First-principles data

When CON6 (space group Pnma) is calculated with r²SCAN + SOC, the SOC-corrected r2SCAN band gap is 4.00 eV.
We ran r²SCAN + SOC on ScCdRbCl6 (space group P-31c, #163) and found that its SOC-corrected r2SCAN band gap is 4.19 eV.
When UGeSe4 (space group P2/m, #10) is calculated with r²SCAN + SOC, the SOC-corrected r2SCAN band gap is 0.11 eV.
We ran r²SCAN + SOC on W2TlCsO8 (space group P-3m1, #164) and found that its SOC-corrected r2SCAN band gap is 3.81 eV.
When ordered NaIn0.5Ga0.5Br2 (space group P2/m, #10) is calculated with r²SCAN + SOC, the SOC-corrected r2SCAN band gap is 2.55 eV.
When ordered SrBr0.5Cl1.5 (space group Amm2, #38) is calculated with r²SCAN + SOC, the SOC-corrected r2SCAN band gap is 5.49 eV.
We ran r²SCAN + SOC on Mg3PbCl8 (space group R-3m, #166) and found that its SOC-corrected r2SCAN band gap is 3.64 eV.
We ran r²SCAN + SOC on ordered GaTeI0.5Br0.5 (space group Cm, #8) and found that its SOC-corrected r2SCAN band gap is 0.94 eV.
We ran r²SCAN + SOC on Bi2Sr2O5 (space group P21/c, #14) and found that its SOC-corrected r2SCAN band gap is 2.36 eV.
When CN3SO2F3 (space group P21/c, #14) is calculated with r²SCAN + SOC, the SOC-corrected r2SCAN band gap is 5.08 eV.
We ran r²SCAN + SOC on Ga2S3 (space group Cm) and found that its SOC-corrected r2SCAN band gap is 1.99 eV. As measured, Ga2S3 (Cc) has a band gap of 2.8 eV.
When PbBaF4 (space group P4/mmm, #123) is calculated with r²SCAN + SOC, the SOC-corrected r2SCAN band gap is 4.12 eV.
We ran r²SCAN + SOC on SrAu2GeS4 (space group I222) and found that its SOC-corrected r2SCAN band gap is 0.96 eV.
We ran r²SCAN + SOC on C12H8CdCl2N2 (space group C2/c, #15) and found that its SOC-corrected r2SCAN band gap is 2.89 eV.
When alpha-N (space group Pa-3, #205) is calculated with r²SCAN + SOC, the SOC-corrected r2SCAN band gap is 8.00 eV. Experimentally, N2 (Pa-3) has an optical gap of 8.5 eV (film, 6 K, VUV absorption).
We ran r²SCAN + SOC on Rb4AsH (space group C2/c, #15) and found that its SOC-corrected r2SCAN band gap is 0.67 eV.